Computed values

Crystal & Symmetry & System & Theory & Remark & Result & observed \\
\hline
PdTa2S3Se3 & Cm & neutral S-site vacancy (site 3 of 3), 27-atom cell & LDA & - & DOS near E_F (about ±0.4 eV) 0.212 states/eV per atom & - \\
gallium antimonide (GaSb) & - & - & rSCAN & doubtful: it includes the strain energy of another functional's geometry & ΔE_f -0.2 eV/atom & formation enthalpy = -41.8 kJ/mol (298 K) \\
hafnium zirconium titanium nitride (HfZr2TiN4) & P2/m & - & r2SCAN & - & length of lattice vector a 5.490 Å; length of lattice vector b 3.180 Å; unit-cell parameter c 5.513 Å & - \\
Bi2TiWO8 & C2 & - & PBE & - & length of lattice vector a 7.118 Å; length of lattice vector b 11.45 Å; unit-cell parameter c 5.048 Å; conventional unit cell angle β 129.2 deg & - \\
Li2PdAl & F-43m & - & PBE & doubtful & DOS near E_F (about ±0.4 eV) 0.378 states/eV per atom & - \\
Ti3NbCN3(11-20) surface & R3m & 6.0 Å film & PBEsol & - & work function 3.6 eV & - \\
TiO2 & P3221 & - & r2SCAN & - & V/N 20 Å³ per atom & TiO2 (P42/mnm): volume = 10.41 Å³/atom (diffraction) \\
indium gallium aluminum antimonide (InGaAlSb3) & Imm2 & (100) surface, 6.7 Å film & HSE06 & - & ionisation energy 5.0 eV & - \\
Ge3C & R3m & - & LDA & - & DOS near E_F (about ±0.2 eV) 0.152 states/eV per atom; average Fermi velocity 4.463 10⁵ m/s & - \\
InGaP2 & Pmn21 & neutral P vacancy (next to 1 Ga and 3 In), under -2.25% of biaxial strain in the (001) plane, 32-atom cell & PBE & doubtful & net spin magnetic moment per cell 0.482 Bohr magnetons; largest single-site spin moment (m_max) 0.047 Bohr magnetons & - \\
S & P3121 & - & PBE & - & length of lattice vector a 5.168 Å; unit-cell parameter c 4.407 Å & - \\
tantalum tungsten molybdenum nitride (TaWMoN3) & P3m1 & - & PBE & - & DOS near E_F (about ±0.4 eV) 0.471 states/eV per atom & - \\
W2MoGeSi5 & Cm & - & PBEsol & - & V/N 14 Å³ per atom & - \\
magnesium zinc oxide (MgZn5O6) & P3m1 & O-site N (site 5 of 6), 16.7% N & PBEsol+D3 & doubtful & net spin magnetic moment per cell 0.177 Bohr magnetons; largest single-site spin moment (m_max) 0.051 Bohr magnetons & - \\
C-type Lu2Si2O7 & - & - & PBEsol & - & D_calc 6.226 g/cm3; average nearest-neighbor distance 1.739 Å; length of lattice vector a 6.746 Å; length of lattice vector b 8.836 Å; unit-cell parameter c 4.741 Å; conventional unit cell angle β 102.0 deg & density = 6.23 g/cm³ (thortveitite type, monoclinic), a = 6.762, b = 8.835, c = 4.711 Å (293 K, X-ray diffraction, on the paper's own axes) \\
Ti4Ni4SnGeSi2 & Pm & - & PBEsol & - & D_calc 6.745 g/cm3; average nearest-neighbor distance 2.408 Å; length of lattice vector a 6.285 Å; length of lattice vector b 3.723 Å; unit-cell parameter c 7.090 Å; conventional unit cell angle β 90.58 deg & - \\
WSiGe & Pmmn & (010) surface, 12.1 Å film & PBE & - & surface energy σ 1.9 J m⁻² & - \\
fluorite-type CoSi2 & Fm-3m & Ge substituting for Si, 1 in 16 & PBE & - & DOS near E_F (about ±0.4 eV) 0.371 states/eV per atom & - \\
B2NP & P3m1 & - & GFN1-xTB (tight binding) & - & V/N 9 Å³ per atom & - \\
3R-WS2 & R3m & sheet, 3 layers & r²SCAN+D3(BJ)-ATM & doubtful & E_vac − E_CBM 4.1 eV & - \\
Nb2AlC MAX phase(10-10) surface & - & 13.4 Å film & PBEsol & - & surface energy σ 3.1 J m⁻² & - \\
Hf3ZrCN(010) surface & Amm2 & 3.8 Å film & PET-OMat-S (machine-learned potential) & - & surface energy σ 1.9 J m⁻² & - \\
SnP2S6 & R3 & sheet, 1 layer & LDA & - & E_vac − E_CBM 5.2 eV & - \\
Ag4AuBi intermetallic & C2 & - & PET-OMat-S (machine-learned potential) & - & ΔE_f 0.0 eV/atom & - \\
ordered Li2Se0.5S0.5 & P4/mmm & - & PBEsol & - & V/N 16 Å³ per atom & - \\
magnesium beryllium arsenide (MgBe2As2) & P-3m1 & (11-20) surface, 3.8 Å film & HSE06@PBE & - & calculated electronic band gap 2.5 eV & - \\
Sn & Cmce & (001) surface, 12.9 Å film & PBE & - & average nearest-neighbor distance 3.128 Å; distance between the top and bottom atomic planes of the slab 11.20 Å; minimum nearest-neighbour distance 3.091 Å & - \\
ordered NiGe0.5Si0.5(100) surface & P21 & 4.6 Å film & r2SCAN & - & DOS near E_F (about ±0.2 eV) 0.383 states/eV per atom & - \\
3R-MoS2 & - & free-standing 2D crystal, 3 layers & r²SCAN+D3(BJ) & - & calculated electronic band gap 1.1 eV & - \\
Bi4PO4Cl(010) surface & C2/m & 7.7 Å film & PBE & doubtful: it includes the strain energy of another functional's geometry & surface energy σ 0.5 J m⁻² & - \\
Ta2NbC3 & I4/mmm & (001) surface, 20.0 Å film & PBE & doubtful: it includes the strain energy of another functional's geometry & surface energy σ 1.3 J m⁻² & - \\
RhCo & R-3m & - & PBEsol & - & V/N 12 Å³ per atom & - \\